Calculations on orthorhombic BiPO2Se2 (Cmmm, no. 65) with DFT (PBE) yield a volume of 19.6 Å³/atom.
Measurements on unstrained CdTe (zincblende, F-43m) find a static permittivity of 10.2 (300 K). Calculations on CdTe (under uniaxial strain of -1% in the [111] direction) with DFT (PBEsol) (remark: doubtful) yield a static dielectric constant of 12.3.
With PBE+D3(BJ), we obtain for monoclinic WMoS4 (Pm, no. 6) ((001) biaxial strain, ε = +1.5%) a hole mass (harmonic mean over directions) of 0.611 m_e, an energy relative to the unstrained cell of 6.611 meV/atom and a mean in-plane stress, positive in tension of 4.155 GPa.
Calculations on rhombohedral BaSrZr2O6 (R3m, no. 160) with MACE-MPA-0 (machine-learned potential) yield a formation energy of -3.37 eV/atom.
Calculations on hexagonal TaVN2 (P-6m2, no. 187) ((10-10) biaxial strain, ε = -1.2%) with PET-MAD-S 1.6 (machine-learned potential) yield a volume of 9.6 Å³/atom.
Calculations on monoclinic CoPt3SiGe3 (Pm, no. 6) (with the lattice vectors of CoNi3SiGe3) with revTPSS yield a density of states within about 0.2 eV of the Fermi level of 0.229 states/eV per atom.
With GW (G0W0 from PBEsol), we obtain for AlBNP (P3m1) a computed smallest direct gap of 2.331 eV.
Calculations on rhombohedral GaBO3 (R-3c, no. 167) (with the lattice vectors of ScBO3) with DFT (PBE) yield a mean distance to the nearest neighbour of 1.551 Å and a mean distance from the Ga site to its 6 nearest neighbours of 2.134 Å.
Experiment gives unstrained SiO2 (P41212) a highest zone-centre phonon of 1196 cm⁻¹ (powder, infrared spectroscopy). Calculations on low cristobalite (SiO2) ((001) biaxial strain, ε = +1.2%) with DFT (PBEsol) (remark: without LO-TO splitting) yield a highest zone-center phonon frequency of 1190 cm-1.
With hybrid DFT (HSE06), we obtain for trigonal HgBe3S3Se (P3m1, no. 156) a computed band gap of 2.18 eV.
With SevenNet-0 (machine-learned potential), we obtain for tetragonal CoPdGe (P4/nmm, no. 129) a lowest optical phonon at the zone centre (negative if imaginary) of 70.93 cm⁻¹.
Calculations on tetragonal In2PAs (P-4m2, no. 115) ((001) biaxial strain, ε = -3%) with PET-OMAD-S (machine-learned potential) yield a lowest optical phonon at the zone centre (negative if imaginary) of 54.66 cm⁻¹.
Calculations on orthorhombic Au7Ag (Pmmm, no. 47) (under uniaxial strain of +0.75% in the [001] direction) with DFT (PBE) yield a density of states at the Fermi level of 0.286 states/eV per atom.
With PBE+D3(BJ), we obtain for monoclinic Bi4Te3SSe2 (Pm, no. 6) (-3% strain along [001], no Poisson relaxation) a mean distance to the nearest neighbour of 2.907 Å, a shortest distance from Bi to its first shell of neighbours of 2.736 Å and a longest distance from Bi to its first shell of neighbours of 3.247 Å.
With PET-OMat-S (machine-learned potential), we obtain for monoclinic Ni3Zn3Ge2 (Pm, no. 6) a shear modulus (Hill average) of 32.10 GPa, a Young's modulus (Hill average) of 88.44 GPa, a Poisson's ratio (Hill average) of 0.378, a longitudinal speed of sound in a polycrystal of 4.449 km/s, a transverse speed of sound in a polycrystal of 1.974 km/s and an elastic Debye temperature of 281.8 K.
With DFT (PBE), we obtain for a 2D form of In2NCl a mean electron effective mass of 0.14 m_e.
With DFT (r2SCAN), we obtain for orthorhombic SiH4 (Cmcm, no. 63) a volume of 7.5 Å³/atom.
With PET-OMat-S (machine-learned potential), we obtain for tetragonal CdHg3Te4 (P-4m2, no. 115) (strained +3% in shear between [100] and [001]) a lowest optical phonon at the zone centre (negative if imaginary) of 22.98 cm⁻¹.
Calculations on trigonal GeBi2Sb2Te7 (P3m1, no. 156) ((0001) biaxial strain, ε = +1.5%) with rev-vdW-DF2 yield a lattice constant a of 4.411 Å, a lattice constant c of 23.43 Å, a density of 6.843 g/cm³, a mean distance to the nearest neighbour of 3.071 Å, a shortest distance from Sb to its first shell of neighbours of 3.048 Å and a longest distance from Sb to its first shell of neighbours of 3.211 Å.
Experiment gives unstrained Cu3SbS4 (I-42m) a volume of 19.49 Å³/atom (diffraction). Calculations on famatinite Cu3SbS4 (I-42m, no. 121) ((100) biaxial strain, ε = +1.5%) with DFT (r2SCAN) yield a volume of 19.6 Å³/atom.
Calculations on Hg3S2Se (P3m1) with DFT (LDA) (remark: without LO-TO splitting) yield a highest zone-center phonon frequency of 281 cm-1.
With DFT (PBEsol), we obtain for tetragonal AgIn3 (I4/mmm, no. 139) ((001) biaxial strain, ε = +2%) a strain normal to the (001) plane of -1.524 %.
With rigid-ion Morse (force field), we obtain for monoclinic TiSi2O6 (C2, no. 5) ((001) biaxial strain, ε = -1.6%) a volume of 13.9 Å³/atom.
With PBE+U, we obtain for TlPbV2F9 (C2/c) a largest spin moment on one atom of 1.900 μB.
Calculations on K4ZnAs2 (R-3m) with DFT (PBEsol) yield an elastic constant C33 of 41.16 GPa, an elastic constant C44 of 4.39 GPa, a Poisson's ratio (Hill average) of 0.293, a longitudinal speed of sound in a polycrystal of 3.311 km/s, a transverse speed of sound in a polycrystal of 1.790 km/s and an elastic Debye temperature of 180.8 K.
Calculations on Mg4Bi2BrCl (P2/m) with PET-OMat-S (machine-learned potential) (remark: doubtful: the cells may differ in a second way, such as a distortion that only some of them made, so their differences needn't come from the stated change; without LO-TO splitting) yield a highest zone-center phonon frequency of 306 cm-1.
In experiments on Tl (P63/mmc), the volume is 28.04 Å³/atom (5 K, diffraction). Calculations on hcp Tl with DFT (r2SCAN) yield a volume of 30.0 Å³/atom.
Calculations on tetragonal BaSn2PAs (P4mm, no. 99) with DFT (r2SCAN) (remark: doubtful) yield a density of states within about 0.2 eV of the Fermi level of 0.401 states/eV per atom.
Calculations on Sc3AlN4 (P4/mmm) (-2.4% uniaxial strain along [110]) with DFT (PBEsol) yield an energy relative to the unstrained cell of 7.756 meV/atom and a uniaxial stress, positive in tension of -10.04 GPa.
Calculations on rhombohedral K4CdP2 (R-3m, no. 166) (under uniaxial strain of +3% in the [0001] direction) with DFT (LDA) yield a lowest optical phonon at the zone centre (negative if imaginary) of 56.93 cm⁻¹.
Calculations on Pr3InN (Pm-3m) (-1.6% biaxial strain in the (001) plane) with DFT (PBEsol) yield a density of states within about 0.2 eV of the Fermi level of 4.694 states/eV per atom, a spin polarisation near the Fermi level of 86.88 %, a largest spin moment on one atom of 1.978 μB, an energy relative to the unstrained cell of 4.261 meV/atom and a mean in-plane stress, positive in tension of -2.493 GPa.
With MACE-MPA-0+D3(BJ) (machine-learned potential), we obtain for triclinic In5GaAs2P4 (P1, no. 1) (-3% strain along [010], no Poisson relaxation) an energy relative to the unstrained cell of 8.206 meV/atom and a uniaxial stress, positive in tension of -3.475 GPa.